Crystal; Symmetry; Case; Method; Remark; Result; expt.
GeN4SiSn; #11; -; PBE+D3(BJ); doubtful: it includes the strain energy of another functional's geometry; formation energy -0.33 eV per atom; -
ordered W0.25Mo0.75S2; #187; neutral point defect Va_Mo (site 1 of 2), pure-element reservoirs, 48-atom supercell; PBE+D3(BJ); -; formation energy 6.94 eV; -
fcc Ir; Fm-3m; -; DFT-PBE; -; average DOS within approximately ±0.4 eV of the Fermi level 0.905 states/eV per atom; -
Al3As2GaSb2; #38; neutral point defect Sb_Al (site 2 of 2), pure-element reservoirs, 32-atom supercell; PET-OMat-S (machine-learned potential); -; formation energy 1.75 eV; -
(0 0 1) CoPd surface; #227; thickness t = 5.6 Å; DFT-PBE; -; surface energy γ 1.74 J/m^2; -
(11-20) ordered CdSe0.5Te0.5 surface; #156; thickness t = 6.7 Å; DFT (LDA); -; electron affinity (EA) 3.90 eV; -
(0 0 1) C54 titanium disilicide surface; -; thickness t = 6.4 Å; DFT-PBEsol; -; "average distance from each atom to its closest neighbor 2.534 Å; vertical distance between the film's topmost and bottommost nuclei 4.307 Å; smallest interatomic separation 2.517 Å"; -
(11-20) CGePbSn surface; #156; thickness t = 8.1 Å; DFT (LDA); -; ionization potential (IP) 4.71 eV; -
trigonal Te; P3121; -; PBE+D3(BJ); -; "density ρ 6.619 g cm⁻³; average distance from each atom to its closest neighbor 2.918 Å; unit cell dimension a 4.308 Å; cell length c 5.975 Å; mean nearest-neighbour (NN) distance of tellurium for a coordination number of 2 2.918 Å"; density 6.1 g/cm³, a = 4.45, c = 5.9 Å (hexagonal)
TaMoS4; P-6m2; W substituting for Mo, under +1% of biaxial strain in the (0001) plane, 1 in 4; r2SCAN+rVV10; -; substitutional energy 0.21 eV; -
(1 0 0) theta-alumina surface; -; thickness t = 5.8 Å; revPBE; -; theoretical minimum direct band gap 4.303 eV; bulk Al2O3 (α, corundum, R-3c): band gap 8.75 eV
MoSTe; #8; sheet, layer number N = 1; DFT (LDA); -; theoretical E_g 1.18 eV; -
CsMnSb; #129; -; hybrid DFT (HSE06); -; "theoretical widest DOS gap near the Fermi level E_F 1.429 eV; theoretical highest occupied to lowest unoccupied eigenvalue gap 1.429 eV; max. atomic spin moment m_s 4.323 μB"; ordered moment 4.31 μB (for Mn, at 10 K, by neutron diffraction)
(1 0 0) yttrium tantalate surface; #4; thickness t = 10.2 Å; DFT-PBEsol; -; ionization potential (IP) 6.81 eV; -
beta-indium monoselenide; #194; sheet, N = 2 layers; PBE+D3(BJ); -; electron affinity (EA) 4.59 eV; InSe (layered, R3m): electron affinity 4.45 eV (few layers)
CsCl-type cesium iodide; -; neutral point defect Va_I, supercell of 32 atoms, under cesium-rich conditions; DFT-PBE; -; formation energy 0.35 eV; -
(11-20) Pb2Se3Sn surface; #164; thickness t = 4.3 Å; DFT (LDA); -; theoretical minimum direct band gap 1.291 eV; Pb2Se3Sn (alloy, Fm-3m): band gap 0.1 eV (film, doped, 2 K, infrared Landau-level magneto-spectroscopy)
stannite-type Cu2HgSe4Sn; -; point defect Mn_Cu, x_Mn = 12.5%; DFT (r2SCAN); doubtful: the moment doesn't fit the electron count, so bands are partly filled on this k-mesh; theoretical highest occupied to lowest unoccupied eigenvalue gap 0.000 eV; -
GeLi8O8Si; #38; -; MS2; doubtful: it includes the strain energy of another functional's geometry; formation energy -2.17 eV per atom; -
CdSSeZn; #156; neutral point defect S_i, pure-element reservoirs, 36-atom supercell; PET-MAD-S 1.6+D3(BJ) (machine-learned potential); -; formation energy 0.82 eV; -
CaF2-type cobalt disilicide; -; point defect Al_Si, site fraction 1/16; DFT-PBEsol; -; "unit cell dimension a 5.344 Å; mean dopant–neighbour distance over the 4 closest atoms 2.365 Å; volume change per atom 0.986 %"; -
NbMoN2; P63/mmc; neutral Nb-on-Mo antisite, 32-atom cell, from the pure elements; MACE-MPA-0 (machine-learned potential); -; formation energy -1.21 eV; -
(1 0 0) ZrGa2-type Al2Ti surface; -; thickness t = 11.8 Å; PW91; -; theoretical E_g 0.00 eV; -
W2MoTaN4; P3m1; (11-20) surface, 7.2 Å film; DFT-PBEsol; -; workfunction 4.50 eV; -
Ag5HgO6Sb; #163; neutral point defect Va_Ag (3-fold site), 26 atoms per supercell; DFT (r2SCAN); doubtful: the moment doesn't fit the electron count, so bands are partly filled on this k-mesh; "net μ_spin per cell 0.843 μB; max. atomic spin moment m_s 0.074 μB"; -
InAlAsP; Pmm2; neutral P-on-As antisite, 32-atom cell, from the pure elements; MACE-MPA-0 (machine-learned potential); -; formation energy -0.16 eV; -
CdHgS4Zn2; #156; at a (0001) biaxial strain of +2.4%; r2SCAN+rVV10; -; "theoretical widest DOS gap near the Fermi level E_F 1.166 eV; theoretical highest occupied to lowest unoccupied eigenvalue gap 1.166 eV"; -
GaInTe4Zn; #82; -; WC; -; "directionally averaged hole effective mass (harmonic mean) 0.173 m0; formation energy referenced to the I-4 phases of ZnIn2Te4 and ZnGa2Te4 1.084 meV per atom"; -
ordered GeS0.5Te0.5; #6; point defect P_S, x_P = 25%; DFT-PBEsol; -; "unit cell dimension a 4.157 Å; cell parameter along the b axis 3.875 Å; cell length c 5.826 Å; mean dopant–neighbour distance over the 3 closest atoms 2.467 Å; volume change per atom -2.004 %"; -
(11-20) Cd2Hg2Te5Zn surface; #160; thickness t = 4.6 Å; PET-OMAD-S (machine-learned potential); -; surface energy γ 0.19 J/m^2; -
cupric oxide; #131; point defect N_O, x_N = 12.5%; WC; -; average DOS within approximately ±0.4 eV of the Fermi level 0.504 states/eV per atom; -
BiSbSeTe2; #8; neutral point defect Va_Se (6-fold site), pure-element reservoirs, 30-atom supercell; rev-vdW-DF2; -; formation energy 2.07 eV; -